{"formula": "NdLa", "sg": "R-3m", "case": "ε_biax = +1.5% in the (0001) plane", "xc": "DFT-PBEsol", "near-Fermi-level density of states (DOS, window half-width ≈ 0.2 eV) [states/eV per atom]": 8.090, "Fermi velocity averaged over the Fermi surface [10⁵ m/s]": 0.672, "spin polarization around the Fermi energy [%]": 82.53, "largest single-site spin moment (m_max) [Bohr magnetons]": 3.520}
{"formula": "Zr2V3N5", "sg": "R-3m", "case": "-0.75% uniaxial strain along [0001]", "xc": "DFT-PBE", "near-Fermi-level density of states (DOS, window half-width ≈ 0.2 eV) [states/eV per atom]": 0.720, "strain energy [meV/atom]": 0.427, "σ_uniaxial (tensile > 0) [GPa]": -2.199, "spin polarization around the Fermi energy [%]": 9.28}
{"formula": "rock-salt LaAs", "sg": "Fm-3m", "case": "-1% biaxial strain in the (001) plane", "xc": "MACE-MPA-0 (machine-learned potential)", "remark": "without LO-TO splitting", "ω_max(Γ) [cm⁻¹]": 132}
{"formula": "NbMoN2", "sg": "P4/mmm", "xc": "DFT-PBE", "remark": "doubtful: it includes the strain energy of another functional's geometry", "formation enthalpy [eV atom⁻¹]": -0.52}
{"formula": "HfNbB4", "sg": "P6/mmm", "xc": "DFT-r2SCAN", "formation enthalpy [eV atom⁻¹]": -0.91}
{"formula": "Sn2LaTaO6", "sg": "Pmm2", "xc": "DFT-PBEsol", "hole conductivity effective mass (directional harmonic mean) [m0]": 0.666}
{"formula": "ordered CdS0.4Se0.4Te0.2", "sg": "I-4m2", "case": "uniaxial strain ∥ [001]: -4.5%", "xc": "PBEsol+D3", "volume per atom [Å3/atom]": 26.6}
{"formula": "SnSi5C6", "sg": "P3m1", "case": "+2.4% uniaxial strain along [0001], other dimensions held", "xc": "MACE-MPA-0+D3(BJ) (machine-learned potential)", "strain energy [meV/atom]": 8.999, "σ_uniaxial (tensile > 0) [GPa]": 10.45}
{"formula": "marcasite FeS2", "sg": "Pnnm", "case": "+3% biaxial strain in the (001) plane, other dimensions held", "xc": "DFT-PBE", "lowest Γ-point phonon frequency excluding acoustic modes (imaginary reported as negative) [cm⁻¹]": 190.0}
{"formula": "LuIn2Ga", "sg": "P4/mmm", "xc": "SevenNet-0 (machine-learned potential)", "lowest Γ-point phonon frequency excluding acoustic modes (imaginary reported as negative) [cm⁻¹]": 55.53}
{"formula": "CdI2-type NiTe2", "case": "ε_biax = -1% in the (0001) plane", "experiment": "unstrained NiTe2 (P-3m1): volume 22.94 Å³/atom (diffraction)", "xc": "DFT (LDA)", "volume per atom [Å3/atom]": 21.6}
{"formula": "AgCuCl2", "sg": "P3m1", "case": "under an applied pressure of 6 GPa", "xc": "PBEsol+D3(BJ)", "remark": "doubtful: it relaxed to a cell whose proportions differ from the given one's by over 8%", "volume per atom [Å3/atom]": 17.6}
{"formula": "ordered In0.75Al0.25N", "sg": "R3m", "xc": "DFT-PBE", "formation enthalpy [eV atom⁻¹]": -0.19}
{"formula": "Ge5Si", "sg": "Imm2", "case": "ε_biax = +1% in the (001) plane", "xc": "SevenNet-0 (machine-learned potential)", "volume per atom [Å3/atom]": 23.2}
{"formula": "PdFe3", "sg": "C2/m", "xc": "DFT-r2SCAN", "remark": "not the ground state", "near-Fermi-level density of states (DOS, window half-width ≈ 0.4 eV) [states/eV per atom]": 1.030, "largest single-site spin moment (m_max) [Bohr magnetons]": 2.921}
{"formula": "MnAl", "sg": "Pm-3m", "case": "on the lattice of MnRh", "xc": "LAK", "magnetic moment [Bohr magnetons per atom]": 1.76}
{"formula": "FeCoB2", "sg": "P21/m", "case": "ε_biax = +0.8% in the (001) plane", "xc": "DFT-PBE", "length of lattice vector a [Å]": 3.992, "lattice parameter b [Å]": 3.033, "cell parameter along the c axis [Å]": 5.225, "density [g/cm3]": 7.162, "⟨d_NN⟩ [Å]": 1.963, "distance from boron to the closest atom in its first coordination shell [Å]": 1.820}
{"formula": "Ga5AlP3As3", "sg": "Pm", "case": "ε_biax = +3.6% in the (010) plane", "xc": "PET-OMAD-S+D3(BJ) (machine-learned potential)", "volume per atom [Å3/atom]": 21.9}
{"formula": "ordered In0.5Ga0.5Se", "sg": "R3m", "xc": "PBE+D3", "Voigt–Reuss–Hill shear modulus [GPa]": 15.99, "polycrystalline Young's modulus (Hill) [GPa]": 40.77, "elastic stiffness coefficient c11 [GPa]": 74.61, "elastic stiffness coefficient c12 [GPa]": 23.54, "elastic stiffness coefficient c13 [GPa]": 14.65}
{"formula": "ordered Sn0.5Ge0.5O2", "sg": "Cmmm", "case": "ε_biax = -0.75% in the (001) plane", "xc": "MACE-MPA-0 (machine-learned potential)", "volume per atom [Å3/atom]": 11.0}
{"formula": "β-quartz SiO2", "experiment": "volume 13.23 Å³/atom (diffraction)", "xc": "DFT-PBE", "volume per atom [Å3/atom]": 14.0}
{"formula": "MnCuB8", "sg": "C2/m", "xc": "DFT-PBEsol", "length of lattice vector a [Å]": 7.098, "lattice parameter b [Å]": 2.986, "cell parameter along the c axis [Å]": 7.301, "density [g/cm3]": 4.416, "⟨d_NN⟩ [Å]": 1.768, "lattice angle β of the conventional cell [degrees]": 95.06}
{"formula": "Ti2N2O", "sg": "Cmc21", "case": "uniaxial strain ∥ [001]: -3%", "xc": "SCAN", "computed minimum direct energy gap [eV]": 2.450}
{"formula": "Mn2FeNi", "sg": "P4/mmm", "case": "-2.25% biaxial strain in the (100) plane, other dimensions held", "xc": "DFT-PBEsol", "near-Fermi-level density of states (DOS, window half-width ≈ 0.2 eV) [states/eV per atom]": 1.099, "Fermi velocity averaged over the Fermi surface [10⁵ m/s]": 2.290, "spin polarization around the Fermi energy [%]": 21.55, "largest single-site spin moment (m_max) [Bohr magnetons]": 2.623, "average in-plane stress (σ_xx + σ_yy)/2 (tensile > 0) [GPa]": -9.507}
{"formula": "Bi2RuFeO6", "sg": "R3", "xc": "DFT-PBEsol", "formation enthalpy [eV atom⁻¹]": -1.15}
{"formula": "ordered Hf0.5Zr0.5O2", "sg": "Pmmn", "xc": "DFT-r2SCAN", "volume per atom [Å3/atom]": 11.2}
{"formula": "C5Si3", "sg": "P3m1", "xc": "PET-OMAD-S (machine-learned potential)", "volume per atom [Å3/atom]": 9.2}
{"formula": "HfSnS4", "case": "two-dimensional (2D) nanosheet, cell parameters taken from TiSnS4", "xc": "DFT-r2SCAN", "E_vac − E_CBM [eV]": 6.14}
{"formula": "NaGaSi2O6", "sg": "C2/c", "case": "+0.75% uniaxial strain along [100]", "xc": "HSE06@PBE", "computed bandgap energy [eV]": 5.91}
{"formula": "ordered In0.5Ga0.5P", "sg": "P-4m2", "xc": "GFN1-xTB (tight binding)", "elastic stiffness coefficient c44 [GPa]": 40.60, "Poisson's ratio (Voigt–Reuss–Hill average)": 0.312, "estimated Vickers hardness (empirical correlation) [GPa]": 4.673, "speed of sound (longitudinal, polycrystalline) [km s⁻¹]": 5.169, "transverse elastic wave velocity in the polycrystal [km s⁻¹]": 2.700, "elastic-constant Debye temperature T_D [K]": 311.3}
{"formula": "YSc2AlN4", "sg": "I4/mmm", "xc": "DFT-PBEsol", "remark": "doubtful: the gap is so narrow that the bands may be inverted", "electron effective mass [m0]": 0.22}
{"formula": "HfO2", "sg": "C2/m", "experiment": "HfO2 (monoclinic, P21/c): smallest direct gap 5.61 eV (powder, 300 K, diffuse reflectance)", "xc": "HSE06@PBE", "computed minimum direct energy gap [eV]": 7.150}